{"compound": "tetragonal KNi2Se2", "space_group": "I4/mmm, #139", "system": "at 1.5 GPa", "method": "GGA-PBE", "volume [Å³ per atom]": 19.8, "experiment": "KNi2Se2 (I4/mmm) at ambient pressure: volume = 20.49 Å³/atom (300 K, diffraction)"}
{"compound": "rhombohedral ordered In0.5Ga0.5P0.75As0.25", "space_group": "R3m, #160", "method": "GGA-PBEsol", "volume [Å³ per atom]": 23.3}
{"compound": "tetragonal ordered Ca0.5Ba0.5SnO3", "space_group": "P4/mmm, #123", "method": "SevenNet-l3i5+D3(BJ) (machine-learned potential)", "volume [Å³ per atom]": 13.8}
{"compound": "AuTlTe2", "space_group": "I-4m2", "method": "r²SCAN", "volume [Å³ per atom]": 30.6}
{"compound": "monoclinic ScSbS3", "space_group": "C2/m, #12", "method": "LDA", "volume [Å³ per atom]": 20.2}
{"compound": "orthorhombic LaTaO4", "system": "+1.5% (001) biaxial strain", "method": "PET-MAD-S 1.6 (machine-learned potential)", "volume [Å³ per atom]": 13.8, "experiment": "unstrained LaTaO4 (Cmc21): volume = 13.61 Å³/atom (diffraction)"}
{"compound": "hexagonal AlP", "space_group": "P63/mmc, #194", "method": "rev-vdW-DF2", "volume [Å³ per atom]": 25.1}
{"compound": "monoclinic ZrTa3Si4", "space_group": "Pm, #6", "system": "at 2 GPa", "method": "r²SCAN", "volume [Å³ per atom]": 15.5}
{"compound": "delta-WN", "space_group": "P-6m2", "method": "LAK", "volume [Å³ per atom]": 10.3, "experiment": "volume = 10.23 Å³/atom (diffraction)"}
{"compound": "tetragonal GeS2", "space_group": "P42/nmc, #137", "system": "-3% (001) biaxial strain", "method": "PET-MAD-S 1.6+D3(BJ) (machine-learned potential)", "volume [Å³ per atom]": 21.6, "experiment": "unstrained GeS2 (I-42d): volume = 22.88 Å³/atom (diffraction)"}
{"compound": "trigonal Cu3Bi2PS6", "space_group": "P-3m1, #164", "method": "GGA-PBEsol", "volume [Å³ per atom]": 17.8}
{"compound": "TiSnS3Se", "space_group": "P3m1", "method": "rev-vdW-DF2", "volume [Å³ per atom]": 21.0}